Al (aluminum), (110)-oriented slab, thickness: approx. 7 Å / PBEsol / calculated band gap E_g 0.00 eV
monoclinic Cd4Zn2SeSTe4 (C2, #5) / HSE06@PBE / calculated band gap E_g 1.48 eV
orthorhombic CsRbPdBiAs (Amm2, #38) / HSE06@PBE / calculated band gap E_g 1.09 eV
tetragonal Pb2SSe (P4/nmm, #129), (100) surface plane, 6.4 Å slab / HSE06@PBE / calculated band gap E_g 0.94 eV [experiment: bulk PbS0.5Se0.5 (alloy, Fm-3m): band gap = 0.33 eV (300 K)]
trigonal HgZnSSe (P3m1, #156), (11-20) surface plane, 10.1 Å slab / HSE06 / calculated band gap E_g 1.93 eV
trigonal Al2PAs (P3m1, #156), (11-20) surface plane, 6.0 Å slab / HSE06@PBE / calculated band gap E_g 1.79 eV
zinc-blende cadmium sulfide, (110) surface plane, 6.2 Å slab / PBE+D3 / calculated band gap E_g 1.81 eV [experiment: bulk CdS (F-43m): band gap = 2.5 eV]
tetragonal TiO2 (titanium dioxide) (P42/nmc, #137) / PBEsol / calculated band gap E_g 2.40 eV [experiment: TiO2 (phase not stated): band gap = 3.0 eV (298 K)]
β-zinc pyrovanadate, (110) surface plane, 15.1 Å slab / HSE06 / calculated band gap E_g 3.66 eV
rhombohedral ScGaO3 (R3c, #161) / GW (G0W0 from PBEsol) / calculated band gap E_g 5.69 eV
tetragonal ScAlN2 (P4/mmm, #123), (110) surface plane, 17.2 Å slab / PBEsol / calculated band gap E_g 1.00 eV
Cd5S3Se2 (R3m), (11-20) surface, 6.4 Å film / PBE+D3(BJ) / calculated band gap E_g 1.82 eV